Simulation summary

Compound, Symmetry, Case, Method, Remark, Result, experimental value
TiFe, "Pm-3m, No. 221", "(110) face, 8.2 Å thick", LDA, -, density of electronic states g(E) within roughly 0.2 eV on either side of the Fermi level 0.994 states/eV per atom, -
MnS, "I-4m2, No. 119", "neutral S self-interstitial (S_i), Mn-rich case, periodic cell with 32 atoms", SevenNet-0 (machine-learned potential), doubtful, defect formation energy 1.96 eV, -
BiTe, "P-3m1, No. 164", "substitutional Se on the Te site (SeTe) (site 3 of 3), doped with 5.56% selenium", PBE+D3(BJ), -, calculated HOMO-LUMO energy gap ΔEHL 0.000 eV, -
H4PF, "P63mc, No. 186", "substitutional O on the F site (OF), substitution level 1/6", PBEsol0, -, calculated HOMO-LUMO energy gap ΔEHL 3.796 eV; net magnetic moment of the simulation cell (spin only) 1 μB; maximum atom-resolved spin moment 0.404 μB, -
TiIrSi2, "P21/m, No. 11", "(001) face, 12.0 Å thick", r²SCAN, -, vacuum work function 5.00 eV, -
L11 PtCu, R-3m, -, MEAM (force field), -, atomic volume 13.8 Å³ per atom, -
hexagonal-diamond Ge, "P63/mmc, No. 194", "(10-10) face, H-passivated thin film, t = 17.3 Å", HSE06, "doubtful: the step to a band edge, which was taken from another method's bands, may not hold here", calculated energy gap 1.04 eV, -
MgSn2Br6, "P-31m, No. 162", "(10-10) face, 18.2 Å thick", vdW-DF-C09, -, VBM depth below vacuum 5.65 eV, -
ordered GaTe0.5Se0.5, "R3m, No. 160", "2D sheet, 1L", HSE06@PBE, -, calculated direct band gap 1.996 eV, "GaTe0.5Se0.5 (alloy, monoclinic, C2/m): band gap 1.8 eV (nanostructure, photoluminescence)"
ordered Ge0.75Si0.25, "C2/m, No. 12", "(110) face, H-passivated thin film, t = 11.4 Å", PBEsol, -, VBM depth below vacuum 4.47 eV, -
PbSiC2, "P3m1, No. 156", "(11-20) face, 8.5 Å thick", PBE+D3(BJ), -, vacuum work function 4.78 eV, -
ordered HfS1.5Se0.5, -, "neutral Hf vacancy defect (VHf) (next to 5 S and 1 Se) in a sheet, 36-atom supercell, elemental reference states", MACE-MPA-0 (machine-learned potential), -, defect formation energy 6.93 eV, -